According to PET-OMat-S+D3(BJ) (machine-learned potential), WMoS2Se2 (P3m1) ([11-20] axis strained uniaxially by -2%) has a volume of 18 Å³ per atom.

According to PBEsol, HfSiC2 (P6_3mc) ([11-20] axis strained uniaxially by -3%) has a volume of 13 Å³ per atom.

At the PBE+D3(BJ) level, Sn3S5Se (P3m1) (-0.75% biaxial strain in the (0001) plane) shows a volume of 23 Å³ per atom.

According to PET-MAD-S 1.6 (machine-learned potential), Tl3SbTe3 (R3m) has a volume of 37 Å³ per atom.

At the PBE level, Cu3Al (P-3m1) shows a volume of 13 Å³ per atom.

According to PBE+D3(BJ), NbS2Cl2 (C2/m) (-2.4% uniaxial strain along [001]) has a volume of 21 Å³ per atom. In the lab, unstrained NbS2Cl2 (C2/m) shows a volume of 21.90 Å³/atom (diffraction).

According to PBEsol, In3As2Sb (P3m1) has a volume of 30 Å³ per atom.

According to MACE-MPA-0 (machine-learned potential), Cu2CdHfO4 (C2/m) ((001) biaxial strain, ε = +2%) has a volume of 15 Å³ per atom.

At the MACE-MPA-0 (machine-learned potential) level, Pb2FeN2 (I4/mmm) shows a volume of 17 Å³ per atom.

At the PBE level, Ba3Mg2Hf3Sb10 (Amm2) shows a volume of 28 Å³ per atom.

According to EAM (force field), CoPdNi (P3m1) ((11-20) biaxial strain, ε = -3%) has a volume of 12 Å³ per atom.

According to PBE, LuYOsCu (F-43m) has a volume of 20 Å³ per atom.

At the GFN1-xTB (tight binding) level, Ga2SiO5 (Pnma) (-1% biaxial strain in the (010) plane) shows a volume of 12 Å³ per atom.

At the PBE level, PbCaSn2O6 (P4/mmm) (P = 16 GPa) shows a volume of 13 Å³ per atom.

According to PET-OMat-S (machine-learned potential), PtPbCSn (P3m1) (P = 12 GPa) has a volume of 19 Å³ per atom.

At the MACE-MPA-0 (machine-learned potential) level, GaBCO (P3m1) (P = 10 GPa) shows a volume of 9 Å³ per atom.

According to SevenNet-l3i5 (machine-learned potential), HfTa3C2N2 (P3m1) ([0001] axis strained uniaxially by -0.8%) has a volume of 12 Å³ per atom.

According to AM05, BaMg2P2 (P-3m1) has a volume of 25 Å³ per atom.

According to PBE+U, Li4Ni3AlO8 (R-3m) has a volume of 9 Å³ per atom.

According to PBEsol, NaLiTa2O6 (R3) has a volume of 11 Å³ per atom.

According to PBEsol, BaCd2P2 (P-3m1) has a volume of 25 Å³ per atom.

At the Tersoff (force field) level, R8 germanium ((0001) biaxial strain, ε = +2%) shows a volume of 22 Å³ per atom. Measurements on unstrained Ge (Fd-3m) find a volume of 22.64 Å³/atom (298 K, diffraction).

According to PBEsol, low quartz (silica) ((0001) biaxial strain, ε = -1.5%) has a volume of 12 Å³ per atom. In the lab, unstrained SiO2 (P3221) shows a volume of 12.55 Å³/atom (diffraction).

According to LDA, ordered Si0.5Sn0.5 (P-6m2) has a volume of 27 Å³ per atom.